First-principles data

| compound | symmetry | case | lab value | theory | remark | result |
|---|---|---|---|---|---|---|
| Sn3Si7C2 | #156 | pressure: 8 GPa | - | PBEsol | - | length of lattice vector a 3.782 Å; c-axis lattice parameter 18.51 Å; mass per unit volume 4.176 g/cm^3; average nearest-neighbor distance ⟨dNN⟩ 2.200 Å; shortest Sn–neighbor distance in the first coordination shell 2.089 Å; largest Sn–ligand distance in the first coordination shell 2.509 Å |
| Pb3Sn2TiO9 | #6 | +0.8% isotropic strain within the (001) plane | - | AM05 | - | theoretical energy band gap 1.46 eV |
| FeCoB | #46 | -0.75% isotropic strain within the (001) plane | - | LDA | - | net magnetization 0.89 μB/atom |
| Ga5AlP6 | #21 | -2.4% isotropic strain within the (001) plane | - | r2SCAN | - | length of lattice vector a 5.326 Å; unit-cell parameter b 15.98 Å; c-axis lattice parameter 5.569 Å; mass per unit volume 3.935 g/cm^3; average nearest-neighbor distance ⟨dNN⟩ 2.341 Å; shortest Ga–neighbor distance in the first coordination shell 2.340 Å |
| PtSe2 | - | sheet | - | GFN1-xTB (tight binding) | - | average in-plane Young's modulus Y2D 46.28 N/m |
| BaBeSe2 | #156 | - | - | PET-OMat-S+D3(BJ) (machine-learned potential) | - | minimum optical phonon frequency ω_min at the Γ point (imaginary modes negative) 19.11 cm⁻¹ |
| HfZrO4 (HZO) | #7 | -1% isotropic strain within the (100) plane | - | LDA | - | theoretical energy band gap 3.79 eV |
| CaGeCl4 | P4/nmm | - | - | optB88-vdW | - | average volume per atom 24.5 Å^3/atom |
| PbHgTe2 | #166 | - | - | PET-OMat-S (machine-learned potential) | - | average volume per atom 32.2 Å^3/atom |
| KFeSnO4 | #62 | - | - | r2SCAN | - | net magnetization 0.00 μB/atom |
| Sn2GeSi | #156 | (0001) biaxial strain, ε∥ = +1.5%, ε⊥ = 0 | - | PBE | - | ΔE vs. the undeformed cell 4.683 meV per atom; half-trace of the in-plane stress tensor (compression negative) 1.724 GPa |
| emplectite CuBiS2 | - | uniaxial [100] strain of -3% | CuBiS2 (Pnma): a = 6.141, b = 3.919, c = 14.524 Å (diffraction, on the paper's own axes); unstrained CuBiS2 (emplectite, Pnma): density = 6.38 g/cm³ (298 K, specific gravity) | PBE | - | length of lattice vector a 6.105 Å; unit-cell parameter b 3.967 Å; c-axis lattice parameter 14.67 Å; mass per unit volume 6.294 g/cm^3; average nearest-neighbor distance ⟨dNN⟩ 2.380 Å; shortest Bi–neighbor distance in the first coordination shell 2.590 Å |
| Ba2SnZrO6 | #123 | - | - | PBEsol | - | Hill shear modulus 96.77 GPa; polycrystalline Young's modulus (Hill) 241.0 GPa; C11 302.4 GPa; C12 82.65 GPa; C13 85.36 GPa |
| Ni2Ge (dinickel germanide) | #194 | - | - | LDA | - | average volume per atom 11.0 Å^3/atom |
| rock-salt InN | Fm-3m | - | - | revPBE | doubtful | electronic density of states near the Fermi level (within about 0.2 eV) 0.018 states/eV per atom |
| ScInAl2N4 | #156 | (11-20) biaxial strain, ε∥ = -2.25%, ε⊥ = 0 | - | GW (G0W0 from PBE) | - | theoretical minimum vertical band gap 2.807 eV |
| Li5PS4Cl2 | Amm2 | - | - | PET-OMAD-S (machine-learned potential) | - | formation energy from the elements -1.26 eV/atom |
| NbTiMo2Te8 | #25 | - | - | PBE | - | electronic density of states near the Fermi level (within about 0.4 eV) 0.639 states/eV per atom |
| Cr2CGe | #194 | lattice parameters set to Ti2CGe values | - | PBEsol | - | electronic density of states near the Fermi level (within about 0.2 eV) 0.762 states/eV per atom; spin polarisation near the Fermi level 21.90 %; maximum local spin moment 1.157 μB |
| rock-salt YAs | Fm-3m | on the lattice of YP | - | r2SCAN | - | electronic density of states near the Fermi level (within about 0.2 eV) 0.088 states/eV per atom |
| In2Ga2S3Se | Pm | - | - | PET-MAD-S 1.6 (machine-learned potential) | - | bulk elastic modulus 28 GPa |
| NbO2 | C2/m | - | - | WC | - | electronic density of states near the Fermi level (within about 0.4 eV) 0.322 states/eV per atom |
| Be10ZnCdO12 | #1 | (010) biaxial strain, ε∥ = +3%, ε⊥ = 0 | - | HSE06@PBE | - | theoretical energy band gap 4.66 eV |
| Pt2RuNiSi4 | Pm | at 12 GPa | - | LDA | - | average volume per atom 12.9 Å^3/atom |